{"compound": "AuPd4Mg3", "space_group": "Pmmm, #47", "method": "r2SCAN", "remark": "metallic, and in good metals electrons carry most of the heat", "B/G ratio": 2.52, "speed of longitudinal sound waves [km/s]": 4.51, "transverse acoustic velocity [km/s]": 2.30, "average sound speed v_avg [km/s]": 2.58, "TD [K]": 306, "minimum lattice contribution to the thermal conductivity [W/mK]": 0.81}
{"compound": "AlBiTeO6", "space_group": "P312, #149", "method": "r2SCAN", "B/G ratio": 2.01, "speed of longitudinal sound waves [km/s]": 6.16, "transverse acoustic velocity [km/s]": 3.37, "average sound speed v_avg [km/s]": 3.76, "TD [K]": 482, "minimum lattice contribution to the thermal conductivity [W/mK]": 1.3}
{"compound": "SnV4Ta3", "space_group": "P4/mmm, #123", "method": "r2SCAN", "remark": "metallic, and in good metals electrons carry most of the heat", "B/G ratio": 2.26, "speed of longitudinal sound waves [km/s]": 4.94, "transverse acoustic velocity [km/s]": 2.61, "average sound speed v_avg [km/s]": 2.91, "TD [K]": 342, "minimum lattice contribution to the thermal conductivity [W/mK]": 0.88}
{"compound": "La2Co2AlC", "space_group": "Immm", "method": "r2SCAN", "remark": "metallic, and in good metals electrons carry most of the heat", "B/G ratio": 2.82, "speed of longitudinal sound waves [km/s]": 4.52, "transverse acoustic velocity [km/s]": 2.22, "average sound speed v_avg [km/s]": 2.49, "TD [K]": 277, "minimum lattice contribution to the thermal conductivity [W/mK]": 0.70}
{"compound": "La3Mg3Pd2Pt", "space_group": "P-62m", "method": "r2SCAN", "remark": "metallic, and in good metals electrons carry most of the heat", "B/G ratio": 3.04, "speed of longitudinal sound waves [km/s]": 3.70, "transverse acoustic velocity [km/s]": 1.77, "average sound speed v_avg [km/s]": 1.99, "TD [K]": 206, "minimum lattice contribution to the thermal conductivity [W/mK]": 0.49}
{"compound": "La4Si2O7S3", "space_group": "I41/amd, #141", "method": "r2SCAN", "B/G ratio": 2.28, "speed of longitudinal sound waves [km/s]": 5.91, "transverse acoustic velocity [km/s]": 3.11, "average sound speed v_avg [km/s]": 3.48, "TD [K]": 405, "minimum lattice contribution to the thermal conductivity [W/mK]": 1.0}
{"compound": "Sc3PtGa3Ge2", "space_group": "P-62m", "method": "r2SCAN", "remark": "metallic, and in good metals electrons carry most of the heat", "B/G ratio": 2.40, "speed of longitudinal sound waves [km/s]": 4.77, "transverse acoustic velocity [km/s]": 2.47, "average sound speed v_avg [km/s]": 2.76, "TD [K]": 317, "minimum lattice contribution to the thermal conductivity [W/mK]": 0.80}
{"compound": "ordered Ta2.5Nb0.5C2", "space_group": "C2/m, #12", "method": "r2SCAN", "remark": "metallic, and in good metals electrons carry most of the heat", "B/G ratio": 1.81, "speed of longitudinal sound waves [km/s]": 5.93, "transverse acoustic velocity [km/s]": 3.35, "average sound speed v_avg [km/s]": 3.72, "TD [K]": 473, "minimum lattice contribution to the thermal conductivity [W/mK]": 1.3}
{"compound": "tI32-BaGe3", "experiment": "Debye temperature 266 K (polycrystal, calorimetric, normal-state heat capacity)", "method": "r2SCAN", "remark": "metallic, and in good metals electrons carry most of the heat", "B/G ratio": 1.31, "speed of longitudinal sound waves [km/s]": 3.98, "transverse acoustic velocity [km/s]": 2.45, "average sound speed v_avg [km/s]": 2.70, "TD [K]": 276, "minimum lattice contribution to the thermal conductivity [W/mK]": 0.58}
{"compound": "Rh2SrSi2", "space_group": "Fddd, #70", "method": "r2SCAN", "remark": "metallic, and in good metals electrons carry most of the heat", "B/G ratio": 2.40, "speed of longitudinal sound waves [km/s]": 5.35, "transverse acoustic velocity [km/s]": 2.77, "average sound speed v_avg [km/s]": 3.10, "TD [K]": 345, "minimum lattice contribution to the thermal conductivity [W/mK]": 0.85}
{"compound": "HgAgCs2Cl6", "space_group": "I4/mmm, #139", "method": "r2SCAN+rVV10", "B/G ratio": 1.75, "speed of longitudinal sound waves [km/s]": 2.92, "transverse acoustic velocity [km/s]": 1.66, "average sound speed v_avg [km/s]": 1.85, "TD [K]": 179, "minimum lattice contribution to the thermal conductivity [W/mK]": 0.37}
{"compound": "Mo2Hf2C3", "space_group": "C2/m, #12", "method": "r2SCAN", "remark": "metallic, and in good metals electrons carry most of the heat", "B/G ratio": 1.72, "speed of longitudinal sound waves [km/s]": 6.02, "transverse acoustic velocity [km/s]": 3.44, "average sound speed v_avg [km/s]": 3.83, "TD [K]": 488, "minimum lattice contribution to the thermal conductivity [W/mK]": 1.3}
{"compound": "Y2Fe3", "space_group": "Cmce", "method": "r2SCAN", "remark": "metallic, and in good metals electrons carry most of the heat", "B/G ratio": 2.29, "speed of longitudinal sound waves [km/s]": 4.43, "transverse acoustic velocity [km/s]": 2.33, "average sound speed v_avg [km/s]": 2.60, "TD [K]": 290, "minimum lattice contribution to the thermal conductivity [W/mK]": 0.71}
{"compound": "V3GaO9", "space_group": "C2/c, #15", "method": "r2SCAN", "B/G ratio": 1.45, "speed of longitudinal sound waves [km/s]": 5.20, "transverse acoustic velocity [km/s]": 3.12, "average sound speed v_avg [km/s]": 3.45, "TD [K]": 416, "minimum lattice contribution to the thermal conductivity [W/mK]": 1.0}
{"compound": "Al2Pd8Mn", "space_group": "C2/m, #12", "method": "r2SCAN", "remark": "metallic, and in good metals electrons carry most of the heat", "B/G ratio": 3.41, "speed of longitudinal sound waves [km/s]": 4.82, "transverse acoustic velocity [km/s]": 2.22, "average sound speed v_avg [km/s]": 2.50, "TD [K]": 304, "minimum lattice contribution to the thermal conductivity [W/mK]": 0.86}
{"compound": "Nb2Mo2AlC3", "space_group": "P63/mmc", "method": "r2SCAN", "remark": "metallic, and in good metals electrons carry most of the heat", "B/G ratio": 1.85, "speed of longitudinal sound waves [km/s]": 7.44, "transverse acoustic velocity [km/s]": 4.17, "average sound speed v_avg [km/s]": 4.64, "TD [K]": 596, "minimum lattice contribution to the thermal conductivity [W/mK]": 1.6}
{"compound": "VZnO3", "space_group": "P-1, #2", "method": "r2SCAN+U", "B/G ratio": 2.16, "speed of longitudinal sound waves [km/s]": 4.75, "transverse acoustic velocity [km/s]": 2.54, "average sound speed v_avg [km/s]": 2.83, "TD [K]": 353, "minimum lattice contribution to the thermal conductivity [W/mK]": 0.96}
{"compound": "W3FeB3", "space_group": "Cmcm", "method": "r2SCAN", "remark": "metallic, and in good metals electrons carry most of the heat", "B/G ratio": 1.67, "speed of longitudinal sound waves [km/s]": 6.43, "transverse acoustic velocity [km/s]": 3.71, "average sound speed v_avg [km/s]": 4.12, "TD [K]": 563, "minimum lattice contribution to the thermal conductivity [W/mK]": 1.6}
{"compound": "CsZn4(BO3)3", "space_group": "P2/c", "method": "r2SCAN", "B/G ratio": 2.64, "speed of longitudinal sound waves [km/s]": 5.03, "transverse acoustic velocity [km/s]": 2.52, "average sound speed v_avg [km/s]": 2.83, "TD [K]": 357, "minimum lattice contribution to the thermal conductivity [W/mK]": 1.0}
{"compound": "BaP15", "space_group": "P-1, #2", "method": "r2SCAN+rVV10", "remark": "metallic, and in good metals electrons carry most of the heat", "B/G ratio": 1.67, "speed of longitudinal sound waves [km/s]": 4.44, "transverse acoustic velocity [km/s]": 2.56, "average sound speed v_avg [km/s]": 2.84, "TD [K]": 301, "minimum lattice contribution to the thermal conductivity [W/mK]": 0.67}
{"compound": "Nb3Ti3GeSi2", "space_group": "P-62m, #189", "method": "r2SCAN", "remark": "metallic, and in good metals electrons carry most of the heat", "B/G ratio": 1.93, "speed of longitudinal sound waves [km/s]": 6.83, "transverse acoustic velocity [km/s]": 3.78, "average sound speed v_avg [km/s]": 4.21, "TD [K]": 497, "minimum lattice contribution to the thermal conductivity [W/mK]": 1.3}
{"compound": "C3H9AsN6O4", "space_group": "P-1", "method": "r2SCAN+rVV10", "B/G ratio": 2.59, "speed of longitudinal sound waves [km/s]": 4.16, "transverse acoustic velocity [km/s]": 2.10, "average sound speed v_avg [km/s]": 2.35, "TD [K]": 332, "minimum lattice contribution to the thermal conductivity [W/mK]": 1.0}
{"compound": "Mn2FeCo", "space_group": "F-43m", "method": "r2SCAN", "remark": "metallic, and in good metals electrons carry most of the heat", "B/G ratio": 2.21, "speed of longitudinal sound waves [km/s]": 5.14, "transverse acoustic velocity [km/s]": 2.73, "average sound speed v_avg [km/s]": 3.05, "TD [K]": 391, "minimum lattice contribution to the thermal conductivity [W/mK]": 1.1}
{"compound": "Ca2Ir4InGe3", "space_group": "P-4m2", "method": "r2SCAN", "remark": "metallic, and in good metals electrons carry most of the heat", "B/G ratio": 3.25, "speed of longitudinal sound waves [km/s]": 4.36, "transverse acoustic velocity [km/s]": 2.04, "average sound speed v_avg [km/s]": 2.29, "TD [K]": 257, "minimum lattice contribution to the thermal conductivity [W/mK]": 0.67}